Simulation summary

| Compound | Symmetry | System | Functional | Remark | Result | measured |
|---|---|---|---|---|---|---|
| Ag3Bi2 | C2/m, monoclinic | - | HSE06 | - | electronic DOS in a window of about ±0.2 eV centered on the Fermi energy 0.329 states/eV per atom | - |
| CaMgCd2Al2 | P-3m1, trigonal | at the lattice parameters of CaMgZn2Al2 | GGA-PBEsol | - | electronic DOS in a window of about ±0.2 eV centered on the Fermi energy 0.347 states/eV per atom | - |
| UCu2P2 | P-3m1, trigonal | +2.25% isotropic strain within the (10-10) plane | AM05 | - | electronic DOS in a window of about ±0.2 eV centered on the Fermi energy 0.989 states/eV per atom; spin polarization around the Fermi energy 98.61 %; maximum local spin moment 1.912 Bohr magnetons | unstrained UCu2P2 (P-3m1): ordered moment = 2 μB (for U) |
| Fe2Co3Ge | C2/m, monoclinic | - | GGA-PBEsol | - | electronic DOS in a window of about ±0.2 eV centered on the Fermi energy 0.949 states/eV per atom; spin polarization around the Fermi energy -50.98 %; maximum local spin moment 2.484 Bohr magnetons | - |
| Sr2Fe4GeP3 | Amm2 | - | HSE06 | - | electronic DOS in a window of about ±0.2 eV centered on the Fermi energy 0.311 states/eV per atom | - |
| TiNb4C4 | I4/m, tetragonal | uniaxially strained by -2% along [110] | vdW-DF-C09 | - | electronic DOS in a window of about ±0.2 eV centered on the Fermi energy 0.466 states/eV per atom | - |
| V2MoNi | P4/mmm, tetragonal | 1.5 GPa | GGA-PBEsol | - | electronic DOS in a window of about ±0.2 eV centered on the Fermi energy 1.258 states/eV per atom | - |
| AgCo2Sn4 | R-3m | - | MS1 | doubtful | electronic DOS in a window of about ±0.2 eV centered on the Fermi energy 0.512 states/eV per atom | - |
| NiPtBi3 | P2_1/m, monoclinic | 2 GPa | r²SCAN | - | electronic DOS in a window of about ±0.2 eV centered on the Fermi energy 0.468 states/eV per atom | - |
| MoPSb | Cmc2_1, orthorhombic | (100) plane strained biaxially by -2.4%, remaining dimensions unchanged | r²SCAN | - | electronic DOS in a window of about ±0.2 eV centered on the Fermi energy 0.196 states/eV per atom; total energy per atom referenced to zero strain 24.81 meV atom⁻¹; average of the two in-plane principal stresses (tension taken as positive) -9.628 GPa | - |
| PtGa | Pm-3m, cubic | at the lattice parameters of PtAl | vdW-DF2 | - | electronic DOS in a window of about ±0.2 eV centered on the Fermi energy 0.466 states/eV per atom; Fermi velocity averaged over the Fermi surface 7.553 10⁵ m/s | - |
| CrRu3Al2 | Cmmm, orthorhombic | - | SOGGA11 | - | electronic DOS in a window of about ±0.2 eV centered on the Fermi energy 0.703 states/eV per atom; maximum local spin moment 0.104 Bohr magnetons | - |